{"formula": "Ba3ZrTi2O9", "sg": "Pmm2", "xc": "DFT-PBEsol", "computed min. direct gap [eV]": 2.494}
{"formula": "GeBiSb3Te7", "sg": "P3m1", "case": "ε_biax = +1.5% in the (0001) plane", "xc": "r2SCAN+rVV10", "mean atomic volume [Å3/atom]": 32.6}
{"formula": "Ti2Co2GeSi", "sg": "Pmn2_1", "xc": "DFT-PBE", "mean atomic volume [Å3/atom]": 13.5}
{"formula": "Zr4Co2In5", "sg": "P2/m", "case": "ε_biax = +1.5% in the (001) plane", "xc": "PET-OMAD-S (machine-learned potential)", "mean atomic volume [Å3/atom]": 20.1}
{"formula": "shandite-type Ni3Pb2Se2", "sg": "R-3m", "case": "ε_biax = +0.75% in the (10-10) plane", "xc": "DFT-PBEsol", "mean atomic volume [Å3/atom]": 18.3, "measured": "unstrained Ni3Pb2Se2 (R-3m): volume 18.59 Å³/atom (diffraction)"}
{"formula": "SnSiO4", "sg": "P-3m1", "xc": "MACE-MPA-0 (machine-learned potential)", "mean atomic volume [Å3/atom]": 22.3}
{"formula": "Pd3Ni5Si8", "sg": "Cm", "case": "+3% uniaxial strain along [001]", "xc": "DFT (LDA)", "mean atomic volume [Å3/atom]": 12.7}
{"formula": "Mg3ZnO4", "sg": "P4/mmm", "case": "-1.5% uniaxial strain along [001]", "xc": "HSE06@PBE", "computed band gap E_g [eV]": 4.92}
{"formula": "GaAl2N3", "sg": "P3m1", "case": "P3m1 ordering, 17% unlike pairs", "xc": "DFT (LDA)", "remark": "doubtful: it includes the strain energy of another functional's geometry", "relative energy vs. P63mc ordering [meV atom⁻¹]": -0.875}
{"formula": "B2 CuZr", "xc": "PET-OMat-S (machine-learned potential)", "mean atomic volume [Å3/atom]": 17.4}
{"formula": "KNaTa2O6", "sg": "P4/mmm", "xc": "DFT-PBEsol", "mean atomic volume [Å3/atom]": 12.5}
{"formula": "Hf2TiSnO8", "sg": "P-42m", "xc": "DFT-PBE", "formation energy [eV/atom]": -2.88}